Task: estimate the PBE+D3(BJ) result for monoclinic HfCl4 (hafnium tetrachloride) (#13).
Answer: volume per atom 27 Å3/atom
In experiments on it, the volume is 27.35 Å³/atom (diffraction).

Q: What does PBEsol give for In2Ga5P7 (Imm2)?
A: The calculated largest energy gap near the Fermi level is 1.146 eV and the calculated electronic gap between occupied and empty levels is 1.146 eV.

Q: What does HSEsol give for a (100)-oriented film of Ba2SnPbO6 (~9 Å thick, outermost O replaced by S)?
A: The calculated energy gap is 1.0 eV.

Task: estimate the PBEsol result for Zr2TaAu (Ama2).
Answer: average DOS within approximately ±0.4 eV of the Fermi level 0.697 states/eV per atom and enthalpy of mixing ΔH_mix from the Pm-3n end members Zr3Au and Ta3Au 0.631 meV atom⁻¹

Q: What does PBE give for the (110) face of C11b HfPd2 (12.1 Å thick)?
A: The surface energy γ is 1.5 J m-2.

Q: What does PBE give for Te(I) (4-fold site) in orthorhombic CsI3 (cesium triiodide) (#62) (4.17% Te doping)?
A: The lattice parameter a is 11.11 Å, the b is 7.269 Å, the length of lattice vector c is 10.67 Å, the doped-site bond distance d_avg, averaged over the 2 nearest neighbours is 2.931 Å and the volumetric strain based on volume per atom is 0.331 %.

Task: estimate the r2SCAN result for Cu(Mn) (site 1 of 2) in α-trimanganese tetroxide (on 1 of 12 sublattice sites) (remark: not the ground state).
Answer: total spin moment per cell 46 μ_B and maximum local spin moment 4.386 μ_B

Task: estimate the PBE0@PBE result for the (100) face of tetragonal GeSiO4 (#113) (8.5 Å thick).
Answer: valence band maximum below the vacuum level 10.2 eV

Q: What does r2SCAN give for the (001) face of orthorhombic Ir2Co3 (#71) (19.4 Å thick)?
A: The magnetic moment per atom is 1.4 μB/atom.

Task: estimate the PBEsol result for Hg(Al) in tetragonal Al2SbAs (#115) (25% Hg doping).
Answer: length of lattice vector c 6.276 Å, doped-site bond distance d_avg, averaged over the 4 nearest neighbours 2.734 Å and volumetric strain based on volume per atom 2.588 %

Task: estimate the PBE0@PBE result for the (11-20) surface of wurtzite CdS (P63mc) (8.3 Å film).
Answer: calculated energy gap 3.5 eV
Experimentally, bulk CdS (wurtzite, P63mc) has a band gap of 2.42 eV (at Γ).

Task: estimate the PBE result for the (010) face of monoclinic GeSi2C2Sn (#8) (3.5 Å thick).
Answer: surface energy γ 0.7 J m-2